First-principles data

Compound	Symmetry	Case	Method	Result	measured
hexagonal Ti5Si3	-	-	revPBE	lattice constant a 7.506 Å; lattice constant c 5.160 Å	a = 7.465 Å (hexagonal)
Ca5(PO4)3F	#176	-	r²SCAN0	bulk modulus 98 GPa	bulk modulus 94 GPa (apatite, powder, natural mineral, isotropic compact, extrapolated from high pressure to full density, ultrasonic wave propagation)
C15 GdIr2	-	-	optB88-vdW	energy of formation -0.85 eV per atom	formation enthalpy -210 kJ/mol, or -0.71 eV/atom (powder, direct synthesis calorimetry)
calcium ferrite-type SrIn2O4	-	on the r2SCAN structure	QSGW with the vertex	calculated band gap 4.85 eV	band gap 3.6 eV (tunnel structure)
Bi3(TeO6)(BO3)	#173	-	RPBE	energy of formation -1.29 eV per atom	-
Re2O7	#19	-	vdW-DF3-opt2	lattice constant a 5.436 Å; lattice constant b 12.453 Å; lattice constant c 15.219 Å	a = 5.448, b = 12.508, c = 15.196 Å (diffraction, on the paper's own axes)
spinel HgIn2S4	-	-	B3LYP	volume 24.5 Å³ per atom	volume 22.57 Å³/atom (diffraction)
Ag4V2O7	Pbca	on the r2SCAN structure	G0W0@r²SCAN	calculated least direct gap 2.75 eV	-
AgBiP2Se6	#148	-	HSE06	energy of formation -0.25 eV per atom	-
demicheleite-(Cl) (BiSCl)	-	-	optB88-vdW	volume 26.2 Å³ per atom	volume 25.79 Å³/atom (diffraction)
Ba4Ge3S9Cl2	#173	-	r²SCAN-L	volume 28.4 Å³ per atom	volume 27.96 Å³/atom (293 K, diffraction)
AuGa2	Fm-3m	-	r²SCANh	volume 18.6 Å³ per atom	volume 18.57 Å³/atom (diffraction)